First-principles data

crystal; symmetry; system; method; remark; result; lab value
Lu₃InN₄; I4/mmm; -; r²SCAN; -; "Hill shear modulus 132.6 GPa; isotropic Young's modulus in the Voigt–Reuss–Hill (VRH) scheme 320.7 GPa; elastic stiffness coefficient c11 351.6 GPa; elastic stiffness coefficient c12 94.95 GPa; elastic stiffness coefficient c13 106.2 GPa"; -
ZnGeN₂; R3̄m; +1.5% isotropic strain within the (101̄0) plane; HSE06@PBE; -; calculated electronic band gap 1.54 eV; unstrained ZnGeN2 (beta-NaFeO2-type orthorhombic, Pna21): band gap = 3.4 eV (powder, UV-vis diffuse reflectance)
PbZrS3; Pnma; -; GGA-PBE; -; calculated electronic band gap 1.33 eV; -
L12 MgAg₃; Pm3̄m; -; GGA-PBE; -; "density of states within about 0.2 eV of the Fermi energy 0.291 states/eV per atom; mean Fermi velocity ⟨v_F⟩ 12.76 10⁵ m/s; Hill shear modulus 28.73 GPa; isotropic Young's modulus in the Voigt–Reuss–Hill (VRH) scheme 76.81 GPa; elastic stiffness coefficient c11 98.59 GPa; elastic stiffness coefficient c12 68.45 GPa"; -
Mn4SeTe3; P4mm; +1% biaxial strain in the (001) plane, other dimensions held; GGA-PBE; -; maximum spin magnetic moment on a single atom 3.634 μ_B; -
YCuCoP2; I-4m2; -4.5% uniaxial strain along [001], other dimensions held; DFT-LDA; -; "density of states within about 0.2 eV of the Fermi energy 0.334 states/eV per atom; energy relative to the unstrained structure 25.77 meV/atom; axial stress under uniaxial loading (tensile positive) -14.16 GPa"; -
PtNi₃Ge₂Si₂; Pm; +3.6% isotropic strain within the (100) plane; AM05; -; mean atomic volume 13.7 Å³/atom; -
AgCuCl2; P3m1; +2.4% biaxial strain in the (0001) plane, other dimensions held; DFT-LDA; -; calculated electronic band gap 0.16 eV; -
Ba₂TiSnO₆; Fm3̄m; at p = 2 GPa; GGA-PBEsol; -; "a-axis lattice constant 8.072 Å; calculated density 6.785 g cm⁻³; average distance from each atom to its closest neighbor 2.156 Å; shortest bond length from Ti to its first coordination sphere 1.970 Å; distance from titanium to the furthest atom in its first coordination sphere 1.970 Å; volume strain ε_V -1.152 %"; -
MoCrS₆; Fm3̄m; -; PET-OMat-S (machine-learned potential); -; formation energy per atom 0.13 eV atom⁻¹; -
Mo₂SSe₃; P3m1; (0001) in-plane biaxial strain of +2%, no out-of-plane cell relaxation; GFN1-xTB (tight binding); doubtful: it relaxed to a cell whose proportions differ from the given one's by over 8%; "directional harmonic mean hole mass ⟨1/m_h*⟩⁻¹ 1.292 m_e; energy relative to the unstrained structure 7.528 meV/atom; direction-averaged in-plane stress σ_ip (positive for tension) 3.020 GPa"; -
Ge7Si; P3m1; -; HSE03; -; calculated E_g (direct) 0.387 eV; -
Sc₆CoTe₂; P6̄2m; uniaxial [0001] strain of -1.5%, laterally clamped; GGA-PBE; -; density of states within about 0.2 eV of the Fermi energy 1.221 states/eV per atom; -
hcp Al; -; -; GGA-PBE; -; "elastic stiffness coefficient c13 54.35 GPa; elastic stiffness coefficient c33 115.2 GPa; elastic stiffness coefficient c44 13.10 GPa; Poisson's ratio (Voigt–Reuss–Hill average) 0.368; longitudinal acoustic velocity (polycrystalline average) 6.277 km/s; S-wave velocity of the polycrystalline material 2.866 km/s"; "Al (fcc, Fm-3m): Poisson's ratio = 0.345; Al (phase not stated): longitudinal speed of sound = 6.42 km/s (bulk (plate) velocity), transverse speed of sound = 3.04 km/s (298 K, orientation average)"
Co4InGe; P-6m2; -; GGA-PBE; -; "calculated density 9.045 g cm⁻³; average distance from each atom to its closest neighbor 2.428 Å; a-axis lattice constant 4.211 Å; c 5.059 Å; mean first-shell distance at the Co site 2.602 Å"; -
LiPVO₄; Cmcm; -; PBE+U; -; "a-axis lattice constant 5.606 Å; b-axis length 8.497 Å; c 6.188 Å"; -
Li₂IrWO₆; R3̄; -; PET-OMat-S (machine-learned potential); without LO-TO splitting; ω_max(Γ) 825 1/cm; -
rock-salt RbI; Fm3̄m; at p = 1.5 GPa; SevenNet-l3i5 (machine-learned potential); -; mean atomic volume 46.5 Å³/atom; RbI (Fm-3m) at ambient pressure: volume = 49.47 Å³/atom (diffraction)
Fe₂RuPb; Fm3̄m; -; SevenNet-l3i5 (machine-learned potential); -; formation energy per atom 0.54 eV atom⁻¹; -
L12 Cu3Pd; Pm-3m; -; SevenNet-l3i5 (machine-learned potential); -; mean atomic volume 12.8 Å³/atom; volume = 12.56 Å³/atom (diffraction)
IrO₂; P4₂/mnm; -; GGA-PBEsol; -; density of states within about 0.2 eV of the Fermi energy 0.496 states/eV per atom; -
Al3SbAs2; P3m1; -; DFT-LDA; -; mean atomic volume 24.3 Å³/atom; -
Pb₃C₂Ge; P3m1; -; TPSS; -; density of states within about 0.4 eV of the Fermi energy 0.274 states/eV per atom; -
wurtzite GaP; P6₃mc; (112̄0) in-plane biaxial strain of +4.5%, no out-of-plane cell relaxation; PET-MAD-S 1.6 (machine-learned potential); -; "energy relative to the unstrained structure 46.10 meV/atom; direction-averaged in-plane stress σ_ip (positive for tension) 7.403 GPa"; -
Al₅BP₆; P3m1; -; LAK; -; formation energy per atom -0.55 eV atom⁻¹; -
Ru₃CoAl₆; P3m1; uniaxial [11̄00] strain of +1%, laterally clamped; GGA-PBEsol; -; "density of states within about 0.2 eV of the Fermi energy 0.513 states/eV per atom; energy relative to the unstrained structure 1.053 meV/atom; axial stress under uniaxial loading (tensile positive) 2.368 GPa"; -
IrCuAl2; P4/mmm; -; vdW-DF; -; calculated electronic band gap 0.00 eV; -
WVS₄; -; sheet; GGA-PBEsol; -; electron work function 5.90 eV; -
6H-ZnS; P6₃mc; under uniaxial strain of -4.5% in the [0001] direction; DFT-LDA; -; "energy relative to the unstrained structure 16.09 meV/atom; axial stress under uniaxial loading (tensile positive) -6.005 GPa"; -
Rb₂CoSi₂O₆; C222₁; -; PBE+U; -; mean atomic volume 15.9 Å³/atom; -
MnSO4; Cmcm; +1.5% biaxial strain in the (100) plane, other dimensions held; GGA-PBE; -; effective mass of electrons 2.03 m_e; -
MgLi₂; Fd3̄m; -; DFT-LDA; -; mean atomic volume 18.4 Å³/atom; -